{"formula": "PbVO2(SeO3)F", "sg": "Pbca", "xc": "rVV10", "mean atomic volume [Å^3/atom]": 14.7, "experiment": "volume = 14.46 Å³/atom (293 K, diffraction)"}
{"formula": "ZnAs2", "sg": "P21/c", "xc": "LDA", "mean atomic volume [Å^3/atom]": 22.2, "experiment": "volume = 23.29 Å³/atom (diffraction)"}
{"formula": "antifluorite Be2C", "xc": "r2SCAN+D3", "mean atomic volume [Å^3/atom]": 6.6, "experiment": "volume = 6.77 Å³/atom (diffraction)"}
{"formula": "TlAsSe2", "sg": "P21/c", "xc": "PBE0", "remark": "it relaxed far from the starting structure", "mean atomic volume [Å^3/atom]": 30.7, "experiment": "volume = 27.29 Å³/atom (293 K, diffraction)"}
{"formula": "Mg3Cd", "sg": "P63/mmc", "xc": "B3LYP", "mean atomic volume [Å^3/atom]": 22.2}
{"formula": "alpha-La", "xc": "B3LYP", "mean atomic volume [Å^3/atom]": 40.6, "experiment": "volume = 37.42 Å³/atom (diffraction)"}
{"formula": "half-Heusler HfCoSb", "sg": "F-43m", "xc": "HSEsol", "mean atomic volume [Å^3/atom]": 17.6}
{"formula": "orthorhombic LaScO3", "sg": "Pnma", "xc": "optB88-vdW", "mean atomic volume [Å^3/atom]": 13.4, "experiment": "volume = 13.31 Å³/atom (diffraction)"}
{"formula": "K2B4O7", "sg": "P-1", "xc": "BEEF-vdW", "mean atomic volume [Å^3/atom]": 12.5, "experiment": "volume = 11.92 Å³/atom (diffraction)"}
{"formula": "MoI2", "sg": "Cmce", "xc": "vdW-DF3-opt2", "mean atomic volume [Å^3/atom]": 34.5, "experiment": "volume = 34.64 Å³/atom (diffraction)"}
{"formula": "HoPt3", "sg": "Pm-3m", "xc": "rev-vdW-DF2", "mean atomic volume [Å^3/atom]": 17.0, "experiment": "volume = 16.78 Å³/atom (diffraction)"}
{"formula": "C15 GdIr2", "xc": "BLYP", "mean atomic volume [Å^3/atom]": 19.2, "experiment": "volume = 17.93 Å³/atom (diffraction)"}
{"formula": "Ag8GeS6", "sg": "Pna21", "xc": "rVV10", "remark": "it relaxed far from the starting structure", "mean atomic volume [Å^3/atom]": 20.9, "experiment": "volume = 19.99 Å³/atom (diffraction)"}
{"formula": "Heusler Co2TiSn", "sg": "Fm-3m", "xc": "r2SCAN+D3", "mean atomic volume [Å^3/atom]": 13.7, "experiment": "volume = 13.91 Å³/atom (diffraction)"}
{"formula": "half-Heusler YPtSb", "xc": "PBE0", "mean atomic volume [Å^3/atom]": 23.6, "experiment": "volume = 23.05 Å³/atom (diffraction)"}
{"formula": "NaInSe2", "sg": "R-3m", "xc": "vdW-DF-cx", "mean atomic volume [Å^3/atom]": 24.1, "experiment": "volume = 23.79 Å³/atom (diffraction)"}
{"formula": "tetragonal CsAuBr3 perovskite", "xc": "revTPSS", "mean atomic volume [Å^3/atom]": 35.0}
{"formula": "Ba2HgS5", "sg": "Pnma", "xc": "B3LYP", "mean atomic volume [Å^3/atom]": 30.0, "experiment": "volume = 27.67 Å³/atom (293 K, diffraction)"}
{"formula": "CaAl2Si2O7(OH)2·H2O", "sg": "Cmcm", "xc": "r2SCAN+D3", "mean atomic volume [Å^3/atom]": 8.8, "experiment": "volume = 8.90 Å³/atom (diffraction)"}
{"formula": "cubic VO", "xc": "AM05", "mean atomic volume [Å^3/atom]": 9.1, "experiment": "volume = 8.57 Å³/atom (diffraction)"}
{"formula": "GdScS3", "sg": "Pnma", "xc": "vdW-DF2", "mean atomic volume [Å^3/atom]": 23.1, "experiment": "volume = 21.24 Å³/atom (diffraction)"}
{"formula": "NaGe3P3", "sg": "Pmc21", "xc": "PBE+D3", "mean atomic volume [Å^3/atom]": 21.8, "experiment": "volume = 22.51 Å³/atom (93 K, diffraction)"}
{"formula": "ThO2", "sg": "Fm-3m", "xc": "HSEsol", "mean atomic volume [Å^3/atom]": 14.2, "experiment": "volume = 14.57 Å³/atom (diffraction)"}
{"formula": "Sr2(VO)3(SeO3)5", "sg": "Pnma", "xc": "PBEsol", "mean atomic volume [Å^3/atom]": 14.2, "experiment": "volume = 14.57 Å³/atom (293 K, diffraction)"}